Simulation summary

According to MEAM (force field), AlN in F-43m (+3% uniaxial strain along [001]) has a mean atomic volume of 10.4 Å^3/atom. Experiment gives unstrained AlN (P63mc) a volume of 10.43 Å³/atom (diffraction). At the MACE-MPA-0 (machine-learned potential) level, BaCa2LaIr in P4/mmm (remark: without LO-TO splitting) shows a highest Γ-point phonon frequency of 190 1/cm. At the TASK level, ordered PbS0.2Se0.4Te0.4 in #160 shows a calculated bandgap energy of 1.39 eV. According to r2SCAN, Ru4AlSn3 in Im-3m has an electronic density of states near the Fermi level (within about 0.4 eV) of 0.235 states/eV per atom, a Voigt–Reuss–Hill shear modulus of 93.82 GPa, an E_Hill of 244.2 GPa, a maximum zone-centre phonon frequency ω_max of the modelled cell of 255.8 1/cm, an alloy formation enthalpy from the Pm-3m parent compounds RuAl and RuSn of -5.969 meV per atom and a polycrystalline Poisson's ratio ν (Hill average) of 0.301. According to LDA, SnCdSeTe in Pmn21 has a ΔH_f of -0.32 eV per atom. According to LDA, ordered Ba0.5Sr0.5CuZn in #164 (remark: doubtful) has an electronic density of states near the Fermi level (within about 0.2 eV) of 0.590 states/eV per atom. According to r2SCAN, Ca2Ni3As in #166 (in the Ca2Rh3As lattice) has a mean nearest-neighbour distance of 2.671 Å and a mean bond length between the Ni site and its 12 nearest neighbours of 2.884 Å. According to PBEsol+D3(BJ), lithium gallium disulfide (LiGaS2) in #115 has a calculated bandgap energy of 2.23 eV. Experimentally, LiGaS2 (orthorhombic Pna21) has a band gap of 4.15 eV (single crystal, optical absorption). According to r2SCAN, Cu2ZnAl2Se5 in #8 has a mass density of 4.874 g/cc, a mean nearest-neighbour distance of 2.393 Å, a unit-cell edge length a of 20.49 Å, a lattice constant b of 3.942 Å, a lattice parameter c of 5.626 Å and a β (conventional cell) of 105.9 degrees. According to PBEsol+DMFT, Hf2MoAu in #225 has a largest paramagnetic-state d-shell local moment at long times of 0.057 μ_B, a largest instantaneous d-shell moment m_inst of 1.656 μ_B and a mass enhancement m*/m of 1.026. At the MACE-MPA-0 (machine-learned potential) level, ordered ZrTe0.5S0.5 in #26 shows a Voigt–Reuss–Hill shear modulus of 43.74 GPa, an E_Hill of 112.4 GPa, a maximum zone-centre phonon frequency ω_max of the modelled cell of 281.6 1/cm, a polycrystalline Poisson's ratio ν (Hill average) of 0.285, a longitudinal acoustic velocity (polycrystalline average) of 4.763 km/s and an aggregate shear-wave velocity V_S of 2.614 km/s. At the r2SCAN+rVV10 level, Mg3Sc4Ir in #123 (remark: doubtful) shows a magnetization M of 0.05 μB/atom.